First-principles data

## Ni₂AuPb in No. 225
rSCAN results
density of states within about 0.2 eV of the Fermi energy: 0.588 states/eV per atom
avg. Fermi velocity vF: 5.999 10⁵ m/s

## ZnAl₂Se₄ in No. 121, (110) biaxial strain, ε = -2%
PET-MAD-S 1.6+D3(BJ) (machine-learned potential) results
volume per atom: 22.8 Å3/atom
expt.: unstrained ZnAl2Se4 (I-4): volume = 23.58 Å³/atom (diffraction)

## AuGaSSe in I212121, on the lattice of AgGaSSe
r²SCAN results
lowest q = 0 optical phonon frequency ν_opt (minus sign if imaginary): -37.53 cm^-1

## Co₂NiPt₃Cu₆ in No. 12
r²SCAN results
net magnetic moment μ: 0.38 μB per atom

## NiAs-type MgTe in No. 194
r²SCAN results
lowest q = 0 optical phonon frequency ν_opt (minus sign if imaginary): 92.72 cm^-1
mean electronic dielectric constant ε∞: 7.589
zero-frequency electronic refractive index (directional average): 2.755

## SrAu₂Sn₂ in No. 139
MACE-MPA-0 (machine-learned potential) results
elastic tensor component C44: 15.60 GPa
polycrystalline Poisson's ratio ν (Hill average): 0.384
longitudinal wave velocity of the polycrystalline aggregate: 2.833 km/s
S-wave velocity of the polycrystalline material: 1.228 km/s
Debye temperature from elastic constants: 139.1 K

## pyrochlore-type La₂Zr₂O₇
PBE0 results
calculated Eg^dir: 6.400 eV

## CsLuCdBr6 in P312
LDA results
calculated band-gap energy: 3.33 eV

## WMo₂Se₂Te₄ in No. 187, (0001) biaxial strain, ε = -1.5%
r²SCAN results
calculated band-gap energy: 0.79 eV

## ordered Ta₀.₅Nb₀.₅WMo₄ in No. 2, (100) biaxial strain, ε = -1.2%
GGA-PBEsol results
remark: without LO-TO splitting
highest phonon wavenumber at q = 0 (without LO–TO splitting): 279 cm^-1

## ordered Hf₀.₅Ti₀.₅Ni₃ in No. 65
GGA-PBEsol results
remark: without LO-TO splitting
highest phonon wavenumber at q = 0 (without LO–TO splitting): 259 cm^-1

## Mg₃Cd₃Se₅Te in No. 156
r²SCAN results
volume per atom: 28.6 Å3/atom

## RbGaC2O6 in R-3
r2SCAN+D3(BJ) results
electron effective mass m*: 1.06 m₀

## Mg3CdB8 in P6/mmm
GGA-PBEsol results
elastic tensor component C33: 274.2 GPa
elastic tensor component C44: 50.83 GPa
Γ-point frequency of the computational cell's topmost phonon branch: 752.6 cm^-1
mixing enthalpy with respect to P6/mmm MgB₂ and P6/mmm CdB₂: 3.398 meV atom⁻¹
polycrystalline Poisson's ratio ν (Hill average): 0.229
longitudinal wave velocity of the polycrystalline aggregate: 8.710 km/s

## beta-PdCu, (111) biaxial strain, ε = -1.5%
PET-OMAD-S (machine-learned potential) results
lowest q = 0 optical phonon frequency ν_opt (minus sign if imaginary): 213.0 cm^-1

## SrAu₃ in No. 166
PET-OMat-S (machine-learned potential) results
shear modulus (VRH average): 15.76 GPa
Young's modulus (Voigt–Reuss–Hill average): 43.21 GPa
elastic tensor component C11: 113.4 GPa
elastic tensor component C12: 70.66 GPa
elastic tensor component C13: 28.82 GPa
elastic tensor component C33: 62.43 GPa

## YSc2In2N5 in Cm
B3PW91 results
calculated band-gap energy: 2.66 eV

## Mg₃SnSe₄ in No. 121
r2SCAN+D3(BJ) results
enthalpy of formation: -1.08 eV/atom

## RbFeO6Cl in P312
HSE results
highest spin magnetic moment among all atomic sites: 1.829 μB

## A-type Y2O3 in P-3m1, +0.8% biaxial strain in the (0001) plane
r²SCAN results
a-axis length: 3.685 Å
cell length c: 5.795 Å
D_calc: 5.503 g/cm³
average nearest-neighbour interatomic distance: 2.282 Å
shortest Y nearest-neighbour distance: 2.209 Å
maximum first-shell bond length around yttrium: 2.572 Å
expt.: unstrained Y2O3 (cubic, Ia-3): density = 5.03 g/cm³ (theoretical density)

## CaAg₃Ga₂ in No. 65, (001) biaxial strain, ε = +2%
MACE-MPA-0 (machine-learned potential) results
remark: without LO-TO splitting
highest phonon wavenumber at q = 0 (without LO–TO splitting): 177 cm^-1

## Zr₂TiPtSi₄ in No. 6, constrained to the Zr₂TiNiSi₄ lattice
r²SCAN results
remark: doubtful: the average over energy may be far from the value at the Fermi level itself, and can even change the other way
density of states within about 0.2 eV of the Fermi energy: 0.354 states/eV per atom

## TiGe₂ in No. 180
LDA results
volume per atom: 15.1 Å3/atom
expt.: TiGe2 (Fddd): volume = 15.97 Å³/atom (diffraction)

## BaCuInSn in No. 160
r²SCAN results
resistivity–mean free path product in the basal plane: 23.38 10⁻¹⁶ Ω m²
ρλ figure of merit for c-axis transport: 67.48 10⁻¹⁶ Ω m²